At the r²SCAN level, KAlSeTe [I212121] (+3.6% uniaxial strain along [010]) shows a maximum first-shell bond length around tellurium of 2.639 Å and a mean lateral strain ε_lat of -1.381 %. At the HSE level, CoPtSi [F4̄3m, No. 216] shows a mean density of states in a window of roughly ±0.2 eV centred on E_F of 0.279 states/eV per atom and an avg. Fermi velocity v_F of 10.15 10⁵ m/s. In the lab, Cu2SnTe3 (Imm2) shows a = 4.274, b = 12.833 Å (powder XRD, on the paper's own axes). In the lab, Cu2SnTe3 (phase not stated) at ambient pressure shows a density of 6.23 g/cm³ (directly measured, not X-ray). At the r²SCAN level, Cu₂SnTe₃ [Imm2, No. 44] (external pressure of 6 GPa) shows a cell parameter a of 4.230 Å, a unit-cell parameter b of 12.60 Å, a length of lattice vector c of 5.889 Å, a crystallographic density D_x of 6.652 g/cm3, a mean nearest-neighbour distance of 2.527 Å and a min. Te–1NN distance of 2.487 Å. At the PET-OMAD-S (machine-learned potential) level, MgPb₃Se₅Sn [R3m, No. 160] shows a lowest zone-centre optic mode frequency (negative when imaginary) of 32.54 cm^-1. At the MACE-MPA-0+D3(BJ) (machine-learned potential) level, Bi₂Cl₂SSe [Cm, No. 8] shows a V/N of 29 Å3/atom. According to HSE, F₆KLiPd [P312, No. 149] (remark: doubtful) has an electron effective mass m* of 8.88 m0. At the GGA-PBEsol level, F₆SrTi [R3̄m, No. 166] ((0001) plane strained biaxially by -2.25%) shows a V/N of 12 Å3/atom. According to r2SCAN+D3(BJ), Ca₂LiOSb [P4/mmm, No. 123] has an electron effective mass m* of 0.15 m0. According to r²SCAN, ilmenite O₃SnZn (remark: without LO-TO splitting) has a top zone-centre optical mode of 633 cm^-1. At the DFT-LDA level, CsKCa2P2 [P4mm] shows an E_form of -0.9 eV/atom. At the HSE level, Ti4CO [P2/m] shows a mean density of states in a window of roughly ±0.2 eV centred on E_F of 0.502 states/eV per atom. According to HISS, β-SiZr ((010) plane strained biaxially by +3%) (remark: without LO-TO splitting) has a top zone-centre optical mode of 363 cm^-1.